Volume: calculated and measured

### fingerite (Cu11V6O26)
| source | value | notes |
|---|---|---|
| measured | 11.49 Å³/atom | diffraction |
| r2SCAN+U | 11.47 Å³/atom | calculated |
| r2SCAN+U+rVV10 | 11.22 Å³/atom | calculated |
| r²SCAN | 11.38 Å³/atom | calculated |

### Na5CuO2(OH)2 (Pnma)
| source | value | notes |
|---|---|---|
| measured | 13.54 Å³/atom | diffraction |
| r²SCAN | 13.02 Å³/atom | calculated |

### Ag2AsS2 (Pc)
| source | value | notes |
|---|---|---|
| measured | 21.05 Å³/atom | diffraction |
| r2SCAN+rVV10 | 20.91 Å³/atom | calculated |
| r²SCAN | 21.48 Å³/atom | calculated |

### C14H14F2N2NiO10S2 (P-1)
| source | value | notes |
|---|---|---|
| measured | 10.09 Å³/atom | 150 K, diffraction |
| r2SCAN+rVV10 | 9.59 Å³/atom | calculated |

### YPb2 (Cmcm)
| source | value | notes |
|---|---|---|
| measured | 27.77 Å³/atom | diffraction |
| GGA-PBE | 29.05 Å³/atom | calculated |
| GGA-PBEsol | 27.46 Å³/atom | calculated |
| HSE06 | 28.34 Å³/atom | calculated |
| r²SCAN | 28.52 Å³/atom | calculated |
| LDA | 26.17 Å³/atom | calculated |

### C6H12CuN2O8 (Fdd2)
| source | value | notes |
|---|---|---|
| measured | 8.94 Å³/atom | 293 K, diffraction |
| r2SCAN+rVV10 | 8.51 Å³/atom | calculated |

### Y5Bi3 (Pnma)
| source | value | notes |
|---|---|---|
| measured | 28.87 Å³/atom | diffraction |
| r²SCAN | 29.66 Å³/atom | calculated |
| r2SCAN+rVV10 | 29.25 Å³/atom | calculated |

### W2MnB2 (P4/mbm)
| source | value | notes |
|---|---|---|
| measured | 10.58 Å³/atom | diffraction |
| GGA-PBE | 10.67 Å³/atom | calculated |
| r²SCAN | 10.61 Å³/atom | calculated |
| MACE-MPA-0 (machine-learned potential) | 10.46 Å³/atom | calculated |
| r2SCAN+rVV10 | 10.55 Å³/atom | calculated |
| GGA-PBEsol | 10.4 Å³/atom | calculated |

### SrMgNiH4 (P213)
| source | value | notes |
|---|---|---|
| measured | 11.71 Å³/atom | diffraction |
| r2SCAN+rVV10 | 11.45 Å³/atom | calculated |
| r²SCAN | 11.6 Å³/atom | calculated |

### K4BaV2S8 (Ibam)
| source | value | notes |
|---|---|---|
| measured | 27.10 Å³/atom | 153 K, diffraction |
| r2SCAN+rVV10 | 26.78 Å³/atom | calculated |

### LiSrB3S6 (Cc)
| source | value | notes |
|---|---|---|
| measured | 20.75 Å³/atom | diffraction |
| PET-OMAD-S (machine-learned potential) | 20.4 Å³/atom | calculated |
| GGA-PBE | 21.79 Å³/atom | calculated |
| r²SCAN | 21.12 Å³/atom | calculated |
| PBE+D3 | 20.58 Å³/atom | calculated |
| r2SCAN+rVV10 | 20.46 Å³/atom | calculated |

### K6MnS4 (P63mc)
| source | value | notes |
|---|---|---|
| measured | 29.33 Å³/atom | diffraction |
| r2SCAN+rVV10 | 28.74 Å³/atom | calculated |
| r²SCAN | 29.35 Å³/atom | calculated |